Computed values

With r2SCAN0, we obtain for intermetallic Mn₃Sn (space group P6₃/mmc) a formation energy per atom of -0.06 eV/atom.

With r2SCAN+D4, we obtain for WCeO₄Cl (space group Pc) a formation energy per atom of -2.88 eV/atom.

Calculations on BaSn5 (space group P6/mmm) with BEEF-vdW yield a formation energy per atom of -0.30 eV/atom.

With HSE06, corrected for spin-orbit coupling, we obtain for FeLa₄Sb₂S₁₀ (space group Pbcm) a formation energy per atom of -1.61 eV/atom.

In the lab, NiPr (Cmcm) shows a formation enthalpy of -56.2 kJ/mol, or -0.291 eV/atom (CrB type). With RPA, we obtain for CrB-type NiPr (using the r²SCAN-relaxed structure) a formation energy per atom of -0.31 eV/atom.

Calculations on SrAuSi₃ (strontium gold silicide) (space group I4mm) with rVV10 yield a formation energy per atom of -0.29 eV/atom.

In experiments on CdCl2 (R-3m), the formation enthalpy is -93 kcal/mol (291 K). With r2SCAN+D4, we obtain for CdCl₂ (cadmium chloride) (space group R-3m) a formation energy per atom of -1.42 eV/atom.

In the lab, Pd3Hf (P63/mmc) shows a formation enthalpy of -354 kJ/mol. Calculations on Ni3Ti-type Pd₃Hf with PBE+D3 yield a formation energy per atom of -0.88 eV/atom.

Experimentally, B2S3 (P21/c) has a formation enthalpy of -60.4 kcal/mol (298.15 K, crystalline). Calculations on monoclinic B₂S₃ with PBE+D3 yield a formation energy per atom of -0.40 eV/atom.

Measurements on PtAs2 (Pa-3) find a formation enthalpy of -176 kJ/mol (give or take 0.051, at 298 K, from decomposition pressures by torsion effusion). With r2SCAN meta-GGA, we obtain for PtAs₂ (platinum arsenide) (space group Pa-3) a formation energy per atom of -0.59 eV/atom.

Calculations on Mg₂GeSe₄ (space group Pnma) with MS2 yield a formation energy per atom of -0.93 eV/atom.

With optB86b-vdW, we obtain for CsSmGeSe4 (space group P212121) a formation energy per atom of -1.19 eV/atom.